Task: estimate the DFT-r2SCAN result for RbNa2BO3 (Pmmn, no. 59) (gap: G0W0, wavelength: 589, thickness: 500).
Answer: calculated Kane energy at the minimum direct band gap 0.00 eV

Task: estimate the DFT-r2SCAN result for B2 AgZn.
Answer: total magnetic moment per atom 0.00 μ_B/atom

Task: estimate the DFT-r2SCAN result for Na4SiSe4 (P-421c, no. 114).
Answer: volume 25.4 Å³/atom
Experiment gives Na4SiSe4 (Pnma) a volume of 25.83 Å³/atom (294 K, diffraction).

Q: What does DFT-HSE06 give for Na6O(SO3)(SO4) (R3m, no. 160)?
A: The calculated band-gap energy is 5.04 eV.